[DFT (r2SCAN)] MgPtNiIn [#216]: enthalpy of formation = -0.48 eV/atom
[DFT (LDA)] Cs6BiSbS6 [R3m]: calculated VBM–CBM gap = 1.99 eV
[r2SCAN+rVV10] TiRu2Al5 [Pmmm]: N(E) within ~0.2 eV of EF = 0.296 states/eV per atom
[PET-OMAD-S (machine-learned potential)] CdAl2B6 [#191]: stiffness matrix element C44 = 3.05 GPa, Poisson's ratio (Voigt–Reuss–Hill average) = 0.342
[PBEsol+DMFT] MoSn2S2Se4 [#156]: largest persistent d-electron local moment in the paramagnet = 0.476 μ_B, largest instantaneous d-shell magnetic moment = 1.953 μ_B, quasiparticle mass enhancement = 1.407
[rVV10] beta-krypton difluoride, at 2 GPa: lowest optical phonon frequency at Γ (imaginary shown as negative) = 40.69 cm-1
[evGW0@PBEsol] BaPb2O3 [#15], at 2 GPa: calculated VBM–CBM gap = 2.54 eV
[DFT-PBEsol] MoPd3 [R-3m]: mean atomic volume = 14.7 A^3/atom
[DFT-PBEsol] Co2FeSi [#131]: total magnetic moment per atom = 1.20 μB/atom [lab value: Co2FeSi (L2_1, Fm-3m): saturation moment per atom 1.5 μB (5 K, bulk, prepared at 1000 C)]
[MGGAC] GeF4 [C2/c]: CBM effective mass = 0.71 mₑ
[DFT (r2SCAN)] YLiO2 [#194]: mean atomic volume = 15.0 A^3/atom [lab value: YLiO2 (P21/c): volume 12.87 Å³/atom (diffraction)]
[BEEF-vdW] Co7Cu [#225]: stiffness matrix element C44 = 120.9 GPa, largest local spin magnetic moment μ_spin = 1.717 μ_B, Poisson's ratio (Voigt–Reuss–Hill average) = 0.308, polycrystalline P-wave velocity = 5.668 km s⁻¹, transverse elastic wave velocity in the polycrystal = 2.986 km s⁻¹, elastic-constant Debye temperature TD = 444.4 K
[DFT-PBEsol] Cs2AuSb [#63]: lowest optical phonon frequency at Γ (imaginary shown as negative) = 26.64 cm-1
[hybrid DFT (HSE06)] Ti4Mn2Rh4Au2Al3Ga [#42]: calculated VBM–CBM gap = 0.00 eV
[DFT (r2SCAN)] Co6NiTa2Sn2 [#156]: enthalpy of formation = 0.17 eV/atom
[DFT (r2SCAN)] Tl2CuCl2Br2 [#139], +2% biaxial strain in the (110) plane: mean atomic volume = 28.3 A^3/atom
[DFT (r2SCAN)] AgIrCu2Al2 [#42]: N(E) within ~0.2 eV of EF = 0.283 states/eV per atom
[DFT-PBEsol] WNi7 [#187]: shear modulus (VRH average) = 97.77 GPa, isotropic Young's modulus in the Voigt–Reuss–Hill (VRH) scheme = 259.8 GPa, stiffness matrix element C11 = 405.6 GPa, stiffness matrix element C12 = 193.3 GPa, stiffness matrix element C13 = 157.8 GPa, stiffness matrix element C33 = 444.0 GPa
[DFT-PBEsol] K4ThSe4 [#12]: calculated VBM–CBM gap = 2.02 eV
[SevenNet-l3i5 (machine-learned potential)] Cu2SnTe3 [#44], +1.5% biaxial strain in the (010) plane: mean atomic volume = 29.8 A^3/atom
[DFT-PBEsol] indium monoselenide [#139]: N(E) within ~0.2 eV of EF = 0.165 states/eV per atom, average Fermi velocity = 5.081 10⁵ m/s
[TASK] alpha-PbO2-type stannic oxide [#60], +2.4% uniaxial strain along [001], other dimensions held: median ħω of optical transitions = 10.93 eV
[r2SCAN+D4] C18H14O2Se2 [#2]: mean atomic volume = 10.7 A^3/atom
[DFT (r2SCAN)] Ta2W2Ir [#139]: enthalpy of formation = -0.24 eV/atom
[DFT (r2SCAN)] La5Bi4As [Immm]: N(E) within ~0.2 eV of EF = 0.081 states/eV per atom
[PBEsol+DMFT] RhPt6Ag3 [#156]: largest persistent d-electron local moment in the paramagnet = 0.374 μ_B, largest instantaneous d-shell magnetic moment = 1.377 μ_B, quasiparticle mass enhancement = 1.108
[DFT (r2SCAN)] CuBSi4N4 [P-43m] (remark: doubtful: the gap is so narrow that the bands may be inverted): CBM effective mass = 0.35 mₑ
[rev-vdW-DF2] Ta2Sn3S6Se4 [#156]: enthalpy of formation = -0.62 eV/atom
[r2SCAN+D3(BJ)] LaInS3 [#36]: crystallographic density Dx = 4.123 g/cc, mean nearest-neighbor separation = 2.537 angstrom, cell parameter a = 4.210 angstrom, unit-cell parameter b = 19.80 angstrom, c-axis length = 6.764 angstrom, mean bond length between the La site and its 6 nearest neighbours = 2.880 angstrom [lab value: LaInS3 (orthorhombic, Pbam): density 4.65 g/cm³ (directly measured density)]
[DFT (r2SCAN)] CaMg2Ir [Cmcm]: N(E) within ~0.2 eV of EF = 0.385 states/eV per atom
[MACE-MPA-0 (machine-learned potential)] Sc4PdNi3 [#166], -2% biaxial strain in the (0001) plane: energy relative to the unstrained structure = 6.651 meV atom⁻¹, mean in-plane normal stress in the tension-positive convention = -3.258 GPa
[DFT-PBEsol] gamma-tellurium dioxide: CBM effective mass = 0.61 mₑ